Q: What does r2SCAN give for a (012)-oriented Sc₆Cu₂O surface (#14)?
A: The surface energy is 1.59 J m-2.

Q: What does r2SCAN give for the (104) surface of Cu7Ag (P4/mmm)?
A: The workfunction is 4.75 eV.

Task: estimate the r²SCANh result for trirutile Fe₂TeO₆.
Answer: net spin moment 0.00 μ_B/atom

Q: What does r2SCAN give for ZrNbB₃ (#63)?
A: The V/N is 10.7 Å^3/atom.

Q: What does r2SCAN give for the (101) surface of L10 FeNi (P4/mmm)?
A: The DFT-r2SCAN adsorption energy of atomic hydrogen is -0.63 eV, the r2SCAN E_ad(CO) is -1.582 eV and the E_ads(H) − E_ads(CO) (r²SCAN) is 0.95 eV.

In experiments on ScRh (Pm-3m), the volume is 16.45 Å³/atom (diffraction).
Task: estimate the r²SCAN+rVV10 result for B2 ScRh (Pm-3m).
Answer: V/N 16.4 Å^3/atom

Q: What does r²SCAN+rVV10 give for Sc₃Sb₂Te (#71)?
A: The G is 44 GPa and the Young's modulus E is 109 GPa.

Q: What does r²SCAN+U give for Ti₂VO₄ (#12)?
A: The E_f is -2.73 eV atom⁻¹.

Q: What does r2SCAN give for Dy₂Cd₇ (#164) (remark: 4f moments left out)?
A: The net spin moment is 0.00 μ_B/atom.

Q: What does r2SCAN give for Li3LaPt2 (P6/mmm)?
A: The V/N is 18.1 Å^3/atom.

Task: estimate the r2SCAN result for Sr₂CaRh (#63).
Answer: density 3.75 g/cm³, formation energy with respect to competing phases 36 meV/atom, cohesive energy per atom 2.98 eV atom⁻¹ and Fermi-level density of states 0.61 per eV per atom

Q: What does HSE06 give for Ba₃Si₄P₆ (#11)?
A: The calculated minimum direct band gap is 1.05 eV, the calculated band gap in the presence of spin-orbit coupling is 1.05 eV, the density is 3.75 g/cm³ and the formation energy with respect to competing phases is -2 meV/atom.

Task: estimate the r²SCAN+rVV10 result for a (112̄0)-oriented La₄Mg₃Sn surface (#166).
Answer: surface energy 0.91 J m-2

Q: What does r²SCAN+rVV10 give for Cs₂MgBr₄ (#62)?
A: The G is 6 GPa and the Young's modulus E is 15 GPa.

Task: estimate the the study of adsorption in HSE06 (starting from r²SCAN+rVV10's structures) result for the (100) surface of Cs3GeSe3 (C2/c).
Answer: E_ads of CO (HSE06) -0.14 eV

Q: What does r2SCAN give for Ti₂MoCu (#225)?
A: The G is 66 GPa and the Young's modulus E is 176 GPa.